Compound & Space group & System & Functional & Remark & Result & experiment \\
\hline
Pt$_{2}$Ni$_{2}$CuRu$_{3}$ & Fmmm & under biaxial strain of +1% in the (001) plane & HSE06 & - & theoretical energy band gap 0.00 eV & - \\
Zn3Si & Pmm2 & - & PBEsol & without LO-TO splitting & ω$_{max}$(Γ) 271 cm⁻¹ & - \\
HgAl2Te4 & P-42m & - & HSE06 & - & theoretical minimum direct band gap 1.585 eV & - \\
Cs$_{2}$Au$_{2}$TiS$_{4}$ & C222 & - & r²SCAN & - & crystal density 5.616 g cm⁻³; average nearest-neighbor distance 2.625 Å; unit-cell parameter a 5.979 Å; b-axis lattice constant 13.87 Å; c-axis lattice parameter 5.959 Å; average distance d$_{avg}$ from Au to the 4 nearest atoms 2.530 Å & - \\
Ta3TiSi8 & C222 & - & SCAN+rVV10 & - & formation energy per atom -0.44 eV/atom & - \\
LuSc$_{2}$F$_{9}$ & R-3 & - & PET-MAD-S 1.6 (machine-learned potential) & doubtful: the cell and its end members may not have kept one structure & mixing energy relative to LuF$_{3}$ and ScF$_{3}$ in the P-3m1 structure -1.774 meV/atom & - \\
Cd$_{2}$HgSSe$_{2}$ & P1 & - & PBEsol & - & formation energy per atom -0.46 eV/atom & - \\
SeO$_{2}$ & Pmc2$_{1}$ & uniaxial strain ε = +2% along [010] & rVV10 & doubtful: it relaxed to a cell whose proportions differ from the given one's by over 8% & cell volume per atom 14.7 A^3/atom & unstrained SeO2 (P42/mbc): volume = 14.58 Å³/atom (139 K, diffraction) \\
ZnCN$_{2}$ & I-42d & uniaxial strain ε = -1.5% along [110] & HSE06 & - & theoretical energy band gap 4.87 eV & unstrained ZnCN2 (I-42d): band gap = 4.32 eV (indirect gap) \\
LiScSn$_{2}$O$_{6}$ & R3 & uniaxial strain ∥ [0001]: +2.4%, transverse dimensions constant & N12 & - & E(ε) − E(0) 4.046 meV/atom; uniaxial tensile stress (negative in compression) 5.300 GPa & - \\
Hf$_{2}$InAl & I-4m2 & - & r²SCAN & - & phonon contribution to the basal-plane electrical resistivity at 300 K 31.80 μΩ-cm; phonon-induced electrical resistivity in the c direction at 300 K 21.74 μΩ-cm; electron-phonon coupling parameter 0.187; electronic mean free path at T = 300 K 11.47 nm & - \\
NaCaAt3 & P63/mmc & at 1 GPa & r²SCAN & doubtful: two programs disagree under PBEsol & optical birefringence (extraordinary minus ordinary) -0.030 & - \\
Ca$_{2}$OTe & P4/nmm & - & GW (G0W0@HSE06) & - & theoretical energy band gap 3.56 eV & - \\
Ta$_{3}$B$_{2}$ & P4/mbm & - & PET-OMAD-S (machine-learned potential) & without LO-TO splitting & ω$_{max}$(Γ) 590 cm⁻¹ & - \\
GdIr$_{3}$Pt$_{2}$ & P6/mmm & - & r²SCAN & - & net magnetic moment μ 1.15 μ_B/atom & - \\
SrCuO6I & P312 & +1.5% uniaxial strain along [1-100] & SevenNet-0+D3(BJ) (machine-learned potential) & without LO-TO splitting & ω$_{max}$(Γ) 638 cm⁻¹ & - \\
CdI2-type SiS$_{2}$ & - & uniaxial strain ε = -0.5% along [11-20] & vdW-DF3-opt2 & - & E(ε) − E(0) 0.275 meV/atom; uniaxial tensile stress (negative in compression) -0.970 GPa & - \\
Sc$_{2}$TiN & Immm & constrained to the Sc$_{2}$ZrN lattice & r²SCAN & - & electron-phonon coupling parameter 0.348; electronic mean free path at T = 300 K 3.410 nm & - \\
BeZn$_{2}$HgTe$_{4}$ & P-42m & - & TM & doubtful & m$_{e}$* 0.16 m₀ & - \\
BaSr$_{2}$BPO$_{3}$ & P6$_{3}$mc & - & MACE-MPA-0 (machine-learned potential) & - & cell volume per atom 20.0 A^3/atom & - \\
Cu$_{3}$N & Pm-3m & uniaxial strain ∥ [111]: +3%, transverse dimensions constant & MACE-MPA-0 (machine-learned potential) & - & lowest zone-center optical phonon frequency (negative if imaginary) 83.92 cm⁻¹ & - \\
Na2Cu2ZrSe4 & C2/m & - & SevenNet-0 (machine-learned potential) & without LO-TO splitting & ω$_{max}$(Γ) 188 cm⁻¹ & - \\
K2CdF6 & Fm-3m & - & PBEsol & - & bulk modulus 19 GPa & - \\
CdZn$_{2}$SSe$_{2}$ & Cm & - & rev-vdW-DF2 & - & formation energy per atom -0.71 eV/atom & - \\